Simulation summary

crystal, space group, case, functional, volume [Å³/atom], experiment
trigonal SrOs2O6, P-31m, (0001) in-plane biaxial strain of +1%, GGA-PBEsol, 13.8, -
tetragonal BaTiSe3 (barium titanium selenide), P4mm, -, AM05, 25.2, -
orthorhombic Cd4SnS3Se2, Imm2, -, r²SCAN, 22.1, -
tetragonal Ga4P2AsSb, P-4m2, -, r²SCAN, 22.8, -
AcSeBr, P4/nmm, -, PET-OMat-S (machine-learned potential), 34.7, -
rhombohedral ordered Cs0.5Na0.5Br, R-3m, at a pressure of 3 GPa, GGA-PBEsol, 30.5, -
tetragonal ZrPd8, I4/mmm, -, HSE, 15.4, -
orthorhombic Na3Li3TePo2, Imm2, -, GGA-PBEsol, 28.9, -
InPS4, I-4, +1% uniaxial strain along [001], PET-OMat-S (machine-learned potential), 26.3, unstrained InPS4 (I-4): volume 23.87 Å³/atom (diffraction)
trigonal ordered In0.5Ga0.5Te, P3m1, -, rVV10, 34.3, -
tetragonal GdTeCl, P4/nmm, -, HSE, 25.9, -
α-arsenic telluride, C2/m, (001) in-plane biaxial strain of -2%, r²SCAN+D4+SOC, 28.8, unstrained As2Te3 (C2/m): volume 28.25 Å³/atom (diffraction)
rhombohedral Rb3Al2GaBi3H3, R3, [1-100] axis strained uniaxially by +3%, r²SCAN, 28.4, -
orthorhombic HgSe (mercury selenide), Pnma, -, HSE06+D3(BJ), 26.4, HgSe (F-43m): volume 27.98 Å³/atom (diffraction)
monoclinic Sc5Nb2O12, C2/m, (100) in-plane biaxial strain of -0.5%, r²SCAN, 11.5, -
rhombohedral MgBeZn2S4, R3m, -, PET-OMat-S (machine-learned potential), 19.4, -
tetragonal ZrTi2Pd, P4/mmm, -, r²SCAN+rVV10, 17.5, -
trigonal In2GaNSb2, P3m1, -, DFT-LDA, 25.0, -
hexagonal Ni3Ag2Bi, P-6m2, -, HSE, 16.8, -
monoclinic Mg2Si2P3Bi, C2, -, PET-OMat-S (machine-learned potential), 23.7, -
orthorhombic Ag2CdPbS2Se2, Fmm2, -, HSE, 27.2, -
orthorhombic Ga2Al2PSb3, Amm2, -, r²SCAN+D4, 26.5, -
tetragonal WPtAg, P4/nmm, -, EAM (force field), 16.4, -
MgBeGe2P4, I-4, -2.4% biaxial strain in the (001) plane, DFT-LDA, 18.7, -
Nb2CN, Imm2, -, r²SCAN+SOC, 11.2, -
trigonal GeSiC, P3m1, at a pressure of 6 GPa, PET-OMat-S (machine-learned potential), 13.5, -
hexagonal Ti3Ir2PtAl3, P-62m, -, DFT-LDA, 14.8, -
orthorhombic La2AlSi, Pmc2_1, -, HSE, 27.5, -
tetragonal MgZnSSe, P-4m2, (001) in-plane biaxial strain of +2%, r²SCAN, 23.0, -
monoclinic KNaAg2C4N4, P2/m, at a pressure of 4 GPa, HSE, 16.5, -
cubic CsSbF6 (cesium hexafluoroantimonate), Fm-3m, -, GGA-PBEsol, 28.5, CsSbF6 (R-3): volume 18.62 Å³/atom (diffraction)
rhombohedral InGa2AlO6, R-3, at a pressure of 2.5 GPa, GGA-PBEsol, 10.4, -